First-principles data

At the GFN1-xTB (tight binding) level, ordered GaAs0.75Sb0.25 (Amm2) shows an atomic volume of 25.3 Å3/atom.

At the SevenNet-0 (machine-learned potential) level, ScBa2TaO6 (Pmm2) shows an atomic volume of 14.5 Å3/atom.

At the PBEsol level, TiTaSi2 (Pmm2) shows an atomic volume of 14.8 Å3/atom.

At the GFN1-xTB (tight binding) level, ordered Ge0.125Sn0.875 (P-43m) (-1.6% uniaxial strain along [110]) shows an atomic volume of 32.5 Å3/atom.

According to r2SCAN, Ge2Sb2Te5 (Cm) (+1.2% biaxial strain in the (100) plane) has an atomic volume of 32.4 Å3/atom.

At the AM05 level, Cu2CdSnTe2S2 (Fmm2) (+3% biaxial strain in the (001) plane) shows an atomic volume of 25.6 Å3/atom.

According to SevenNet-l3i5+D3(BJ) (machine-learned potential), Hf3SnS8 (P-3m1) (+3% biaxial strain in the (0001) plane) has an atomic volume of 22.6 Å3/atom.

According to PBE+D3, ordered Hg0.25Zn0.75Te (P3m1) has an atomic volume of 30.5 Å3/atom.

According to PBEsol, TiSiN2O (Cc) has an atomic volume of 14.1 Å3/atom.

According to revPBE, CdZn5O6 (Cm) (+2.4% biaxial strain in the (100) plane) has an atomic volume of 13.5 Å3/atom.

Experiment gives SnO2 (P42/mnm) a volume of 11.92 Å³/atom (diffraction). According to SevenNet-l3i5 (machine-learned potential), alpha-PbO2-type SnO2 (Pbcn) has an atomic volume of 12.4 Å3/atom.

According to PBE, ordered Si0.5Ge0.5 (P6_3/mmc) has an atomic volume of 18.4 Å3/atom.

At the PBE+U level, Fe5PO8 (C2) shows an atomic volume of 10.8 Å3/atom.

According to SevenNet-0 (machine-learned potential), NaAg4Sb2 (R-3m) has an atomic volume of 22.8 Å3/atom.

According to PBE, Re3Ir (I4/mmm) has an atomic volume of 14.8 Å3/atom.

According to PBE, GePb5C2 (R3m) has an atomic volume of 26.2 Å3/atom.

At the GFN1-xTB (tight binding) level, Bi5SbTe6 (P3m1) (+1.5% biaxial strain in the (0001) plane) shows an atomic volume of 30.5 Å3/atom.

At the PBE+D3(BJ) level, ReSSe (P63mc) shows an atomic volume of 17.9 Å3/atom.

At the AM05 level, SrMgSe2 (P4/mmm) shows an atomic volume of 26.0 Å3/atom.

At the PBE level, Hf2SiN4 (R3m) shows an atomic volume of 11.6 Å3/atom.

As measured, InBi (P4/nmm) has a volume of 29.88 Å³/atom (diffraction). At the SevenNet-0 (machine-learned potential) level, indium monobismuthide (InBi) (P6_3/mmc) shows an atomic volume of 31.9 Å3/atom.

At the rigid-ion Morse (force field) level, ordered Sn0.25Si0.75O2 (C2/m) (-2% biaxial strain in the (010) plane) shows an atomic volume of 9.0 Å3/atom.

At the PBE level, W3Nb3Al2C4 (P3m1) shows an atomic volume of 13.0 Å3/atom.

When unstrained WO3 (P4/nmm) is measured, the volume is 13.83 Å³/atom (diffraction). At the PW91 level, α-tungstia (P4/nmm) (+0.75% uniaxial strain along [001]) shows an atomic volume of 14.4 Å3/atom.